DFT results

| crystal | space group | experimental value | method | cell volume per atom [Å³ per atom] |
|---|---|---|---|---|
| pyrite-type PtSb2 | Pa-3 | volume = 22.28 Å³/atom (diffraction) | revPBE | 24 |
| NiLa | Cmcm | - | revTPSS | 22 |
| beta-UO3 | P21 | UO3 (Pm-3m): volume = 18.06 Å³/atom (diffraction) | PBE+D3 | 15 |
| MgCu2SiS4 | Pmn21 | volume = 18.83 Å³/atom (293 K, diffraction) | HSEsol | 18 |